Computed values

cadmium lead telluride (CdPbTe2) (R-3m)
functional: PET-OMAD-S (machine-learned potential)
volume per atom: 30 A^3/atom

barium hexafluoronickelate(IV) (R-3)
functional: CHGNet 0.3.0+D3(BJ) (machine-learned potential)
volume per atom: 14 A^3/atom

Y3IrNi2 intermetallic (P4/mmm)
functional: DFT-r2SCAN
volume per atom: 19 A^3/atom

V3TiRh2 intermetallic (P4mm)
functional: MS-B86bl
volume per atom: 14 A^3/atom

nitinol (P4/nmm)
functional: HISS
volume per atom: 13 A^3/atom
experiment: TiNi (P21/m): volume = 13.64 Å³/atom (diffraction)

MgSc2Pd3 (P4/mmm), +3.6% uniaxial strain along [110]
functional: DFT-r2SCAN
volume per atom: 17 A^3/atom

Ca3SeC3 (P-6m2), [0001] axis strained uniaxially by -2.25%
functional: DFT-HSE06
volume per atom: 19 A^3/atom

Rb2PtF4Cl2 (I4/mmm)
functional: PET-MAD-S 1.6 (machine-learned potential)
volume per atom: 20 A^3/atom

MgZn5SSe5 (Pm)
functional: DFT-PBEsol
volume per atom: 22 A^3/atom

niobium vanadium carbide (NbV3C4) (Pmm2)
functional: DFT-r2SCAN
volume per atom: 12 A^3/atom

TaMo3 (Immm)
functional: HSE12s
volume per atom: 16 A^3/atom

Hg3Zn3S4Te2 (Cm)
functional: DFT-PBEsol
volume per atom: 25 A^3/atom

Cu6TaVS8 (P-4m2)
functional: DFT-PBEsol
volume per atom: 19 A^3/atom

Ga2SbSe4 (I4/m)
functional: DFT-PBEsol
volume per atom: 25 A^3/atom

Hf4SnPbAs6 (I-42m)
functional: DFT-PBEsol
volume per atom: 20 A^3/atom

L21 MnPd2In
functional: rVV10
volume per atom: 17 A^3/atom

Sr4Cl3FAt4 (I-42m)
functional: HSE06+D3
volume per atom: 32 A^3/atom

magnesium zinc oxide (Mg3Zn4O7) (R3m), (0001) plane strained biaxially by +1%
functional: DFT-PBEsol
volume per atom: 12 A^3/atom

ordered CaRu2GeAs0.5P0.5 (Amm2)
functional: DFT-PBEsol
volume per atom: 17 A^3/atom

Ga5AlSb5As (P3m1)
functional: DFT (LDA)
volume per atom: 27 A^3/atom

Ta3Nb3Mo2WMn3 (Imm2)
functional: r2SCAN+rVV10
volume per atom: 15 A^3/atom

ZrSn2 intermetallic (Fddd)
functional: MACE-MPA-0 (machine-learned potential)
volume per atom: 23 A^3/atom

Cs2MnCl5Br (I4mm)
functional: MACE-MPA-0 (machine-learned potential)
volume per atom: 34 A^3/atom

Rb2RuBr6 (Fm-3m)
functional: DFT-r2SCAN
volume per atom: 32 A^3/atom